{"formula": "lithium hydride (LiH)", "sg": "Fm-3m, No. 225", "case": "-2% isotropic strain within the (001) plane", "xc": "PBE", "⟨ε∞⟩": 4.492, "isotropically averaged refractive index n(λ → ∞)": 2.119, "double refraction (ne − no)": 0.048, "experiment": "unstrained LiH (Fm-3m): electronic permittivity 3.61, refractive index 1.9847 (at 589.2 nm, 298 K, prism refraction)"}
{"formula": "Ti2Si3C5", "sg": "R3m, No. 160", "case": "at the lattice parameters of Zr2Si3C5", "xc": "PBE", "remark": "doubtful", "⟨ε∞⟩": 12.83, "isotropically averaged refractive index n(λ → ∞)": 3.582}
{"formula": "hawleyite (cadmium monosulfide)", "case": "+2% isotropic strain within the (001) plane", "xc": "PBE+D4", "remark": "doubtful", "⟨ε∞⟩": 6.300, "isotropically averaged refractive index n(λ → ∞)": 2.510, "experiment": "unstrained CdS (hawleyite, F-43m): refractive index 2.5 (at 589 nm); unstrained CdS (zincblende, F-43m): electronic permittivity 5.27"}
{"formula": "SnWO5", "sg": "Pm, No. 6", "xc": "PBEsol", "remark": "doubtful", "⟨ε∞⟩": 5.810}
{"formula": "hexagonal dilithium peroxide", "sg": "P6_3/mmc, No. 194", "case": "-1.5% isotropic strain within the (0001) plane", "xc": "LDA", "⟨ε∞⟩": 3.221, "isotropically averaged refractive index n(λ → ∞)": 1.795, "double refraction (ne − no)": 0.346}
{"formula": "YScInN3", "sg": "P3m1, No. 156", "xc": "LDA", "⟨ε∞⟩": 9.566, "isotropically averaged refractive index n(λ → ∞)": 3.093, "double refraction (ne − no)": -0.060}
{"formula": "TaSbO5", "sg": "Pm, No. 6", "case": "ε_[010] = +2.4%, uniaxial", "xc": "PBE", "remark": "doubtful", "⟨ε∞⟩": 5.000, "isotropically averaged refractive index n(λ → ∞)": 2.236}
{"formula": "B1 caesium fluoride", "xc": "PBEsol", "⟨ε∞⟩": 2.416, "isotropically averaged refractive index n(λ → ∞)": 1.554, "double refraction (ne − no)": 0.000, "experiment": "electronic permittivity 2.17 (low temperature), refractive index 1.48 (emission peak 390 nm)"}
{"formula": "Y2AlBN4", "sg": "Pm, No. 6", "xc": "PBEsol", "remark": "doubtful", "⟨ε∞⟩": 8.356, "isotropically averaged refractive index n(λ → ∞)": 2.891}
{"formula": "K4ZnP2", "sg": "R-3m, No. 166", "xc": "PBE", "remark": "doubtful", "⟨ε∞⟩": 4.686, "isotropically averaged refractive index n(λ → ∞)": 2.165}
{"formula": "lithium fluoride (LiF)", "xc": "PBEsol", "⟨ε∞⟩": 2.089, "isotropically averaged refractive index n(λ → ∞)": 1.445, "double refraction (ne − no)": 0.000, "experiment": "electronic permittivity 1.92 (square of refractive index), refractive index 1.39 (at 580 nm)"}
{"formula": "ZrHfO4", "sg": "I-4m2", "case": "+3% biaxial strain in the (001) plane", "xc": "PBE", "⟨ε∞⟩": 4.249, "isotropically averaged refractive index n(λ → ∞)": 2.061, "double refraction (ne − no)": -0.027}
{"formula": "fluorite-type SrCl2", "sg": "Fm-3m", "xc": "PBEsol", "⟨ε∞⟩": 3.017, "isotropically averaged refractive index n(λ → ∞)": 1.737, "double refraction (ne − no)": 0.000, "experiment": "electronic permittivity 2.72 (fluorite, low temperature), refractive index 1.65 (at 589 nm)"}
{"formula": "4H-carborundum", "sg": "P6_3mc, No. 186", "xc": "PBE", "⟨ε∞⟩": 7.067, "experiment": "electronic permittivity 6.56 (4-layer polytype, in the basal plane, long-wavelength limit of Cauchy fit to measured indices)"}
{"formula": "t-hafnium(IV) oxide", "xc": "PBE", "⟨ε∞⟩": 5.024, "isotropically averaged refractive index n(λ → ∞)": 2.241, "double refraction (ne − no)": -0.119, "experiment": "HfO2 (phase not stated): electronic permittivity 4 (refractive index squared), refractive index 1.95 (infrared)"}
{"formula": "PbCd2SSe2", "sg": "P-3m1, No. 164", "xc": "PBE", "remark": "doubtful", "⟨ε∞⟩": 14.15, "isotropically averaged refractive index n(λ → ∞)": 3.762}
{"formula": "β-caesium chloride", "xc": "PBEsol", "⟨ε∞⟩": 2.500, "isotropically averaged refractive index n(λ → ∞)": 1.581, "double refraction (ne − no)": 0.000, "experiment": "refractive index 1.531 (rock-salt, at 656 nm, high-temperature phase); CsCl (Pm-3m): electronic permittivity 2.67"}
{"formula": "Ba2ScTaO6", "sg": "Pmm2", "xc": "PBEsol", "remark": "doubtful", "⟨ε∞⟩": 5.138, "isotropically averaged refractive index n(λ → ∞)": 2.267}
{"formula": "AlN", "sg": "F-43m", "xc": "LDA", "⟨ε∞⟩": 4.578, "isotropically averaged refractive index n(λ → ∞)": 2.139, "double refraction (ne − no)": 0.000, "experiment": "electronic permittivity 4.2 (zinc blende); AlN (phase not stated): refractive index 2.2 (visible light)"}
{"formula": "BaTiO3", "sg": "Amm2", "case": "at 2.5 GPa", "xc": "LDA", "⟨ε∞⟩": 6.306, "isotropically averaged refractive index n(λ → ∞)": 2.511, "experiment": "BaTiO3 (orthorhombic, Amm2) at ambient pressure: refractive index 2.395 (at 589 nm, least principal value); BaTiO3 (tetragonal perovskite, P4mm) at ambient pressure: electronic permittivity 5.3 (single crystal, ellipsometry)"}
{"formula": "ordered Mg0.25Zn0.75O", "sg": "P3m1, No. 156", "case": "ε_[0001] = +4.5%, uniaxial", "xc": "PBEsol", "remark": "doubtful", "⟨ε∞⟩": 4.629}
{"formula": "chalcopyrite silver aluminum ditelluride", "case": "+2.25% isotropic strain within the (001) plane", "xc": "PBE", "remark": "doubtful", "⟨ε∞⟩": 8.829, "isotropically averaged refractive index n(λ → ∞)": 2.971}
{"formula": "zinc monoxide (ZnO)", "sg": "F-43m, No. 216", "case": "-4.5% biaxial strain parallel to (110), zero out-of-plane strain", "xc": "PBEsol", "remark": "doubtful", "⟨ε∞⟩": 5.656, "isotropically averaged refractive index n(λ → ∞)": 2.378, "experiment": "unstrained ZnO (P63mc): electronic permittivity 3.7 (optical frequencies); unstrained ZnO (wurtzite, P63mc): refractive index 2.029 (300 K, one of two principal indices)"}
{"formula": "Rb2AuCuO2", "sg": "C2/m, No. 12", "case": "at the lattice parameters of Cs2AuCuO2", "xc": "PBEsol", "remark": "doubtful", "⟨ε∞⟩": 4.000, "isotropically averaged refractive index n(λ → ∞)": 2.000}
{"formula": "SD-Li2PNO2", "xc": "PBE", "⟨ε∞⟩": 2.988, "isotropically averaged refractive index n(λ → ∞)": 1.728}
{"formula": "HfTiO4", "sg": "Pmc21", "case": "-1.5% biaxial strain in the (100) plane", "xc": "r²SCAN+D3(BJ)-ATM", "⟨ε∞⟩": 3.481, "isotropically averaged refractive index n(λ → ∞)": 1.866, "experiment": "HfTiO4 (orthorhombic, Pbcn): refractive index 2.2 (film, at 550 nm, annealed, XPS Hf:Ti 0.38:0.62)"}
{"formula": "γ-silver monoiodide", "case": "I-4m2 symmetry prior to optimization", "xc": "PBEsol", "remark": "doubtful", "⟨ε∞⟩": 5.547, "isotropically averaged refractive index n(λ → ∞)": 2.355, "experiment": "electronic permittivity 4.9 (zincblende), refractive index 2.22 (sphalerite, at 589 nm)"}
{"formula": "tin monocarbide (SnC)", "sg": "P6_3mc, No. 186", "xc": "PBEsol", "remark": "doubtful", "⟨ε∞⟩": 10.77, "isotropically averaged refractive index n(λ → ∞)": 3.281}
{"formula": "corundum-type In2O3", "sg": "R-3c", "case": "-1.6% biaxial strain in the (0001) plane", "xc": "PBEsol", "remark": "doubtful", "⟨ε∞⟩": 4.955, "isotropically averaged refractive index n(λ → ∞)": 2.226, "experiment": "unstrained In2O3 (Ia-3): electronic permittivity 3.95, refractive index 1.958"}
{"formula": "vacancy-ordered double perovskite cesium hexachlorotellurate(IV)", "case": "P = 2 GPa", "xc": "LDA", "⟨ε∞⟩": 3.922}
{"formula": "NaCuHfN2", "sg": "P-4m2, No. 115", "xc": "PBEsol", "remark": "doubtful", "⟨ε∞⟩": 6.750, "isotropically averaged refractive index n(λ → ∞)": 2.598}
{"formula": "zinc-blende GaP", "sg": "F-43m", "xc": "PBEsol", "⟨ε∞⟩": 10.63, "isotropically averaged refractive index n(λ → ∞)": 3.260, "double refraction (ne − no)": 0.000, "experiment": "electronic permittivity 9.11, refractive index 3.2 (optical region)"}